the (11-20) hexagonal Bi<sub>2</sub>Lu<sub>6</sub>Pt surface (#189) was studied in DFT (r2SCAN), where its surface energy γ equals 0.97 J/m². Within DFT (r2SCAN), Sc5CCl8 (C2/m) is found to have an electrical resistivity due to phonon scattering at 300 K in the direction of highest conductivity (r²SCAN plus any spin-orbit coupling correction) of 34.27 μΩ-cm. Within DFT (r2SCAN), trigonal K<sub>2</sub>O<sub>8</sub>RbTbV<sub>2</sub> (#164) (remark: without LO-TO splitting) is found to have a highest Γ-point phonon frequency of 955 cm⁻¹. the (0001) hexagonal SSb<sub>3</sub>Zr<sub>5</sub> surface (#193) was studied in DFT (PBEsol), where its workfunction equals 3.48 eV. Within r²SCANh, Na7BiO6 (R3) is found to have a theoretical lowest direct bandgap of 2.79 eV, a density of 4.10 g/cm³ and an energy relative to competing phases of 44 meV per atom. Within DFT (r2SCAN), Fe8Al3 (R-3m) is found to have a ratio of the two largest principal plasma energies (smaller/larger) of 1, a solar absorptance of a flat surface of 38 %, a T<sub>vis</sub> (daylight, 10 nm thick film) of 27 %, a −ε<sub>1</sub>/ε<sub>2</sub> at 633 nm of 0.15, a reflectance at 633 nm of 56 % and a difference in reflectivity between polarization directions at a wavelength of 633 nm of 1 points. Fe3Al2Ge (P-3m1) was studied in DFT (r2SCAN), where its theoretical band gap equals 0.00 eV. CsYCdSe3 (Cmcm) was studied in DFT (r2SCAN), where its band gap temperature coefficient near 300 K at fixed lattice (r2SCAN phonons) equals -0.658 meV/K. Within harmonic phonons (r²SCAN+U, with PBEsol+U's Born charges), double perovskite Ba2MnWO6 (Fm-3m) is found to have a lowest optical phonon frequency at Γ from r2SCAN+U (negative if imaginary) of 88 cm⁻¹, a max. phonon frequency at q = 0 (r2SCAN+U, without NAC) of 815 cm⁻¹, a lowest vibrational frequency among modes that double the unit cell (r2SCAN with Hubbard U, negative for an unstable mode) of 74 cm⁻¹, a r2SCAN+U most negative phonon frequency (0 if no imaginary modes) of 0 cm⁻¹, a maximum phonon frequency (r2SCAN+U) of 815 cm⁻¹ and an average phonon frequency (r2SCAN+U) of 293 cm⁻¹. Measurements on Ba2MnWO6 (Fm-3m) find a highest zone-centre phonon of 810 cm⁻¹ (powder, Raman). Within AMSET without the carriers' screening of phonons (r²SCAN's bands fitted to HSE06's, with spin-orbit coupling), Sn2P2Se6 (P21/c) (temperature: 600, bands: hse06, carriers: electrons, doping: 19) is found to have a Seebeck coefficient calculated with AMSET at 600 K and an electron concentration of 10¹⁹ cm⁻³ of -396 uV/K, an AMSET-calculated power factor (PF) at 600 K, maximised over electron concentration of 7.8 μW/(cm K²), a maximum n-type power factor along the best axis at 600 K (AMSET) of 15.9 μW/(cm K²), a best-to-worst-axis S²σ ratio at 600 K from AMSET, at the electron concentration that maximizes the best-axis S²σ of 5.2 and a ZT at optimal n-type doping (T = 600 K, assumed κ<sub>L</sub>) of 0.37. Within a fit to the RPA's screening (on r²SCAN's bands), Al2Si2O7 (C2/c) is found to have an inverse screening length μ of 1.44 Å⁻¹. tetragonal Co<sub>3</sub>ScTi<sub>2</sub> (#123) was studied in r²SCAN+rVV10, where its G-modulus equals 87 GPa and its Young modulus equals 218 GPa. Within r²SCAN+rVV10, HoMgIn (P-62m) is found to have a width of the photon-energy interval showing hyperbolic behaviour of 0.00 eV, a C*<sub>ab</sub> of 3, a L* value of 81.9, an a* of -1, a b* color value (+ yellow, − blue) of 2 and a minimum plasma energy over polarizations of 1.53 eV. Within DFT (r2SCAN), orthorhombic BiO<sub>4</sub>Sr<sub>2</sub> (#55) is found to have a G-modulus of 48 GPa and a Young modulus of 124 GPa. thiospinel CuRh<sub>2</sub>S<sub>4</sub> was studied in isotropic Eliashberg theory in PBEsol, where its superconducting critical temperature T<sub>c</sub> from the isotropic Eliashberg equations equals 3.3 K. In experiments on it, the superconducting temperature is 4.7 K (spinel). Within Boltzmann equation in r²SCAN, rhombohedral Ac<sub>2</sub>S<sub>3</sub> (#167) is found to have an off-diagonal fraction κ<sub>OD</sub>/κ<sub>L</sub> at 300 K (BTE, r2SCAN) of 3.29 %, an anisotropy factor κ<sub>lat</sub>(max)/κ<sub>lat</sub>(min) at T = 300 K from the BTE with the r2SCAN meta-GGA of 1.14, a lattice contribution to the thermal conductivity along the least conducting axis at 300 K, calculated by solving the BTE with the r²SCAN functional of 3.12 W/(m·K), an average relative linewidth ⟨Γ/ω⟩ at 300 K from the r2SCAN phonon Boltzmann equation of 2.18 % and a κ<sub>l</sub>,avg at T = 300 K (r²SCAN) of 3.41 W/(m·K).